Simulation summary

Q: What does r2SCAN+rVV10 give for C$_{14}$H$_{20}$CuN$_{4}$O$_{12}$Zn [P$\bar{1}$, no. 2]?
A: The elastic constant (C45) is -0.9 GPa, the elastic constant (C46) is 2.5 GPa and the elastic constant (C56) is -0.4 GPa.

Task: estimate the r2SCAN+rVV10 result for Cs$_{3}$Ag$_{2}$PdCl$_{9}$ [P$\bar{3}$m1, no. 164].
Answer: resistivity times mean free path along worst axis 90.7 ×10⁻¹⁶ Ω m²

Q: What does DFT (r2SCAN) give for La$_{2}$NiAg$_{2}$ [C2/m, no. 12]?
A: The elastic constant (C46) is -3.9 GPa.

Task: estimate the r2SCAN with spin–orbit coupling result for C$_{11}$H$_{17}$NO$_{3}$ [P1, no. 1].
Answer: valence spin splitting 0.00 meV and conduction spin splitting 0.00 meV

Q: What does r2SCAN+rVV10 give for Cs(O$_{2}$)$_{4}$ [Immm, no. 71]?
A: The net magnetic moment is 0.00 μB per atom.

Task: estimate the r2SCAN+rVV10 result for NaCrSnSe$_{4}$ [Pm, no. 6].
Answer: electron density of states mass 0.62 m_e, effective density of conduction states at 300 K 1.2e+19 per cm³, distance to the next conduction band of its spin 1.01 eV, hole mass 0.83 m_e, hole density of states mass 1.9 m_e and effective density of valence states at 300 K 6.6e+19 per cm³

Task: estimate the r2SCAN+U+rVV10 result for CuFeI$_{2}$Cl$_{2}$ [P1, no. 1].
Answer: net magnetic moment 0.00 μB per atom

Q: What does DFT (r2SCAN) give for Y$_{2}$PtSn$_{4}$ [Amm2, no. 38]?
A: The absorption of a small sphere in water (400 to 700 nm) is 13 μm²/μm³ and the absorption of a small sphere in water (700 to 1350 nm) is 4.6 μm²/μm³.

Task: estimate the DFT (r2SCAN) result for Li$_{4}$Pa$_{3}$ZrSe$_{8}$ [R$\bar{3}$m, no. 166].
Answer: nearest neighbours (Li–Se) 2.77 Å, nearest neighbours (Zr–Se) 2.80 Å and nearest neighbours (Pa–Se) 2.90 Å

Q: What does DFT (r2SCAN) give for Ta$_{5}$Ga$_{2}$Sn [Fmmm, no. 69]?
A: The unscreened plasma energy of free electrons is 2.97 eV, the least unscreened plasma energy over polarisations is 2.48 eV, the lowest plasmon is 19.88 eV, the sunlight absorbed by an opaque piece is 46 %, the daylight through a 10 nm film is 22 % and the width of hyperbolic range is 0.00 eV.

Task: estimate the hybrid DFT (HSE06) result for Bi4GeTe7 [P-3m1].
Answer: theoretical band gap 0.95 eV
In experiments on it, the band gap is 0.21 eV (powder, temperature dependence of resistivity in the intrinsic region).

Q: What does r2SCAN+rVV10 give for SrAg$_{2}$Te$_{2}$ [P$\bar{3}$m1, no. 164]?
A: The gap slope with pressure is 46.9 meV/GPa, the theoretical gap slope with log volume is -2.17 eV, the theoretical least direct gap slope with log volume is -2.17 eV and the hydrostatic bulk modulus is 46.3 GPa.

Task: estimate the DFT (r2SCAN) result for NbVWMo$_{3}$ [P2$_{1}$/m, no. 11].
Answer: mean Bader basin volume (Nb) 15.5 Å³, mean Bader basin volume (V) 11.5 Å³, mean Bader basin volume (W) 17.2 Å³ and mean Bader basin volume (Mo) 16.6 Å³

Q: What does DFT (r2SCAN) give for Sc2Ag3Zn4 [P-3m1]?
A: The mean Bader basin volume (Sc) is 11.5 Å³, the mean Bader basin volume (Ag) is 20.2 Å³ and the mean Bader basin volume (Zn) is 16.5 Å³.

Q: What does r2SCAN+U give for CrPaGe2O8 [I-4m2]?
A: The net magnetic moment is 0.00 μB per atom.

Task: estimate the DFT (r2SCAN) result for Y$_{2}$Co$_{2}$Ru [C2/c, no. 15].
Answer: elastic constant (C11) 134 GPa, elastic constant (C12) 77.3 GPa, elastic constant (C13) 94.6 GPa, elastic constant (C22) 130 GPa, elastic constant (C23) 70.9 GPa and elastic constant (C33) 157 GPa